First-principles data

Q: What does HSE give for V4TiO8 (C2/m) (on the lattice of Al4TiO8)?
A: The net moment is 0.6 μB/atom.

Task: estimate the SCAN result for ilmenite-type NaMnCl3.
Answer: net moment 1.0 μB/atom

Task: estimate the TM result for CoPt4 (#87).
Answer: net moment 0.6 μB/atom

Q: What does r2SCAN-L give for Ir2Au (#227)?
A: The net moment is 0.4 μB/atom.

Task: estimate the r²SCAN result for FeNi5 (#10).
Answer: net moment 1.1 μB/atom

Q: What does DFT-LDA give for Cu2CoSnS4 (I-42m) (remark: not the ground state)?
A: The net moment is 0.3 μB/atom.

Task: estimate the r²SCAN result for Zr2VRe (#166).
Answer: net moment 0.0 μB/atom

Q: What does DFT-LDA give for Sr2Fe2OS2Cl2 (#139) (ε_[001] = +2%, uniaxial)?
A: The net moment is 0.9 μB/atom.

Q: What does PBEsol+SOC give for Mn3N (#182) (remark: not the ground state)?
A: The net moment is 0.6 μB/atom.

Q: What does r2SCAN+rVV10 give for Ni5Ag (#65) (with the lattice vectors of Ni5In)?
A: The net moment is 0.6 μB/atom.

Task: estimate the TASK result for MnPd2PtO6 (Cmmm) (+1.5% biaxial strain in the (001) plane, other dimensions held).
Answer: net moment 0.5 μB/atom

Q: What does rVV10 give for MoPtTe4 (#164)?
A: The net moment is 0.0 μB/atom.

Task: estimate the LDA (VWN) result for PrAuPb (#186).
Answer: net moment 0.7 μB/atom

Task: estimate the HSE12 result for CuMoO4-III (ε_biax = -3% in the (010) plane) (remark: not the ground state).
Answer: net moment 0.2 μB/atom

Q: What does r2SCAN+D3(BJ) give for Ba2V2Se2OF2 (#139) (ε_[100] = +0.75%, uniaxial) (remark: not the ground state)?
A: The net moment is 0.7 μB/atom.

Task: estimate the GGA-PBEsol result for Hf2FeCu (Fm-3m).
Answer: net moment 0.1 μB/atom

Q: What does GGA-PBEsol give for Fe2Pt3Co (#12)?
A: The net moment is 1.5 μB/atom.

Task: estimate the GGA-PBEsol result for CrAg8 (#139).
Answer: net moment 0.5 μB/atom

Q: What does GGA-PBEsol give for TaOsFeZn (#44)?
A: The net moment is 0.2 μB/atom.

Q: What does GGA-PBEsol give for L12 FePt3 (remark: not the ground state)?
A: The net moment is 1.1 μB/atom.
Experiment gives Fe0.25Pt0.75 (alloy, Fm-3m) a saturation moment per atom of 0.94 μB (4.2 K, magnetization).

Q: What does HSE give for MnSnBr6 (#148)?
A: The net moment is 0.0 μB/atom.

Task: estimate the vdW-DF2 result for Ba2SrRuO6 (#87) (ε_biax = -1% in the (001) plane) (remark: not the ground state).
Answer: net moment 0.2 μB/atom

Q: What does GGA-PBEsol give for TiCo5 (#65) (with the lattice vectors of TiIr5) (remark: doubtful)?
A: The net moment is 1.1 μB/atom.

Task: estimate the optB86b-vdW+SOC result for Fe3Co4Ga (#123).
Answer: net moment 1.8 μB/atom